According to r2SCAN, stannic oxide in No. 137 has a unit-cell edge length a of 3.550 angstrom, a lattice parameter c of 5.428 angstrom, a mass density of 7.318 g cm⁻³, an average nearest-neighbor distance of 2.019 angstrom and a mean separation ⟨d⟩ between tin and its 4 closest neighbors of 2.019 angstrom. In the lab, SnO2 (tetragonal, P42/mnm) shows a density of 7 g/cm³.
At the SevenNet-l3i5 (machine-learned potential) level, CZSiS in No. 7 ((100) in-plane biaxial strain of -1.2%) shows a V/N of 18.1 A^3/atom. Measurements on unstrained Cu2ZnSiS4 (Pmn21) find a volume of 18.26 Å³/atom (296 K, diffraction).
According to PBEsol, ordered ZnS0.4Te0.6 in No. 119 (remark: without LO-TO splitting) has a highest optical phonon frequency at Γ of 282 cm⁻¹.
At the GFN1-xTB (tight binding) level, MoSSe in Cm (+1.5% biaxial strain in the (100) plane) (remark: doubtful: it relaxed to a cell whose proportions differ from the given one's by over 8%) shows a strain energy Es of 4.459 meV/atom and an average of the two in-plane principal stresses (tension taken as positive) of 2.463 GPa.